According to harmonic phonons in HSE06 (as a correction to r2SCAN's), ZnSn(BO3)2 (R-3, no. 148) (element: Sn) has a lowest ω_opt(Γ) from HSE06 (< 0 if imaginary) of 163 cm^-1, a maximum HSE06 phonon frequency at Γ (no NAC) of 1262 cm^-1, a phonon ω_min over cell-doubling q (HSE06, < 0 if imaginary) of 85 cm^-1, a largest imaginary phonon frequency (HSE06, given as negative, 0 if none) of 0 cm^-1, a maximum phonon frequency (HSE06) of 1420 cm^-1 and an average vibrational frequency calculated with the HSE06 hybrid functional of 540 cm^-1. At the harmonic phonons in HSE06 (as a correction to r2SCAN's, with PBEsol's Born charges) level, Li3O2 (P6_3/mmc, no. 194) (element: O) shows a lowest ω_opt(Γ) from HSE06 (< 0 if imaginary) of 64 cm^-1, a maximum HSE06 phonon frequency at Γ (no NAC) of 603 cm^-1, a phonon ω_min over cell-doubling q (HSE06, < 0 if imaginary) of 44 cm^-1, a maximum phonon frequency (HSE06) of 687 cm^-1, an average vibrational frequency calculated with the HSE06 hybrid functional of 388 cm^-1 and an upper-to-lower edge frequency ratio of the lowest phonon band gap (HSE06, 1 if no gap) of 1. According to harmonic phonons in HSE06 (as a correction to r2SCAN's), MgV2SiO8 (I-42d, no. 122) (element: V) has a lowest ω_opt(Γ) from HSE06 (< 0 if imaginary) of -12 cm^-1, a maximum HSE06 phonon frequency at Γ (no NAC) of 1130 cm^-1, a phonon ω_min over cell-doubling q (HSE06, < 0 if imaginary) of -22 cm^-1, a largest imaginary phonon frequency (HSE06, given as negative, 0 if none) of -22 cm^-1 and a maximum phonon frequency (HSE06) of 1148 cm^-1. According to harmonic phonons in HSE06 (as a correction to r2SCAN's, with PBEsol+U's Born charges), V2SiO4 (Pnma, no. 62) (element: V) has a lowest ω_opt(Γ) from HSE06 (< 0 if imaginary) of 105 cm^-1, a maximum HSE06 phonon frequency at Γ (no NAC) of 970 cm^-1, a phonon ω_min over cell-doubling q (HSE06, < 0 if imaginary) of 61 cm^-1, a largest imaginary phonon frequency (HSE06, given as negative, 0 if none) of 0 cm^-1, a maximum phonon frequency (HSE06) of 1034 cm^-1 and an average vibrational frequency calculated with the HSE06 hybrid functional of 445 cm^-1. At the harmonic phonons in HSE06 (as a correction to r2SCAN's) level, SrIr2O4 (Pnma) (element: Sr) shows a lowest ω_opt(Γ) from HSE06 (< 0 if imaginary) of 71 cm^-1, a maximum HSE06 phonon frequency at Γ (no NAC) of 659 cm^-1, a phonon ω_min over cell-doubling q (HSE06, < 0 if imaginary) of 38 cm^-1, a largest imaginary phonon frequency (HSE06, given as negative, 0 if none) of 0 cm^-1, a maximum phonon frequency (HSE06) of 662 cm^-1 and an average vibrational frequency calculated with the HSE06 hybrid functional of 369 cm^-1. At the harmonic phonons in HSE06 (as a correction to r2SCAN's) level, Si2B2O7 (Pmn21) shows a lowest ω_opt(Γ) from HSE06 (< 0 if imaginary) of 90 cm^-1, a maximum HSE06 phonon frequency at Γ (no NAC) of 1380 cm^-1, a phonon ω_min over cell-doubling q (HSE06, < 0 if imaginary) of 55 cm^-1, a largest imaginary phonon frequency (HSE06, given as negative, 0 if none) of 0 cm^-1, an upper limit of the HSE06 phonon spectrum of 1394 cm^-1 and an average vibrational frequency calculated with the HSE06 hybrid functional of 636 cm^-1. At the harmonic phonons in HSE06 (as a correction to r2SCAN's) level, Zn2SnSiN4 (I-4, no. 82) (element: Sn) shows a lowest ω_opt(Γ) from HSE06 (< 0 if imaginary) of 167 cm^-1, a maximum HSE06 phonon frequency at Γ (no NAC) of 813 cm^-1, a phonon ω_min over cell-doubling q (HSE06, < 0 if imaginary) of 109 cm^-1, a largest imaginary phonon frequency (HSE06, given as negative, 0 if none) of 0 cm^-1, a maximum phonon frequency (HSE06) of 891 cm^-1 and an average vibrational frequency calculated with the HSE06 hybrid functional of 434 cm^-1. At the harmonic phonons in HSE06 (as a correction to r2SCAN's) level, antifluorite dilithium oxide (element: O) shows a lowest ω_opt(Γ) from HSE06 (< 0 if imaginary) of 452 cm^-1, a maximum HSE06 phonon frequency at Γ (no NAC) of 542 cm^-1, a phonon ω_min over cell-doubling q (HSE06, < 0 if imaginary) of 242 cm^-1, a largest imaginary phonon frequency (HSE06, given as negative, 0 if none) of 0 cm^-1, a maximum phonon frequency (HSE06) of 744 cm^-1 and an average vibrational frequency calculated with the HSE06 hybrid functional of 443 cm^-1. Experiment gives it a highest zone-centre phonon of 520 cm⁻¹ (antifluorite, powder, Raman spectroscopy). At the harmonic phonons in HSE06 (as a correction to r2SCAN's) level, PrScO3 (Pnma) (element: O) shows a lowest ω_opt(Γ) from HSE06 (< 0 if imaginary) of 93 cm^-1, a maximum HSE06 phonon frequency at Γ (no NAC) of 675 cm^-1, a phonon ω_min over cell-doubling q (HSE06, < 0 if imaginary) of 74 cm^-1, a largest imaginary phonon frequency (HSE06, given as negative, 0 if none) of 0 cm^-1, a maximum phonon frequency (HSE06) of 675 cm^-1 and an average vibrational frequency calculated with the HSE06 hybrid functional of 325 cm^-1. According to harmonic phonons in HSE06 (as a correction to r2SCAN's), Ta2VB3O12 (I4_1/amd, no. 141) has a lowest ω_opt(Γ) from HSE06 (< 0 if imaginary) of 124 cm^-1, a maximum HSE06 phonon frequency at Γ (no NAC) of 1189 cm^-1, a phonon ω_min over cell-doubling q (HSE06, < 0 if imaginary) of 88 cm^-1, a largest imaginary phonon frequency (HSE06, given as negative, 0 if none) of 0 cm^-1, an upper limit of the HSE06 phonon spectrum of 1197 cm^-1 and an average vibrational frequency calculated with the HSE06 hybrid functional of 555 cm^-1. At the harmonic phonons in HSE06 (with PBEsol+U's Born charges) level, Sr4IrO6 (R-3c, no. 167) (element: Sr) shows a lowest ω_opt(Γ) from HSE06 (< 0 if imaginary) of 79 cm^-1, a maximum HSE06 phonon frequency at Γ (no NAC) of 609 cm^-1, a phonon ω_min over cell-doubling q (HSE06, < 0 if imaginary) of 52 cm^-1, a largest imaginary phonon frequency (HSE06, given as negative, 0 if none) of 0 cm^-1, a maximum phonon frequency (HSE06) of 609 cm^-1 and an average vibrational frequency calculated with the HSE06 hybrid functional of 276 cm^-1. At the harmonic phonons in HSE06 (as a correction to r2SCAN's) level, c-boron nitride shows a lowest ω_opt(Γ) from HSE06 (< 0 if imaginary) of 1082 cm^-1, a maximum HSE06 phonon frequency at Γ (no NAC) of 1082 cm^-1, a lowest HSE06 phonon frequency among modes that double the primitive cell (negative if imaginary) of 499 cm^-1, a largest imaginary phonon frequency (HSE06, given as negative, 0 if none) of 0 cm^-1, a maximum phonon frequency (HSE06) of 1335 cm^-1 and an average vibrational frequency calculated with the HSE06 hybrid functional of 876 cm^-1. Experiment gives BN (F-43m) a highest zone-centre phonon of 1056 cm⁻¹ (zinc blende (cubic), Raman scattering).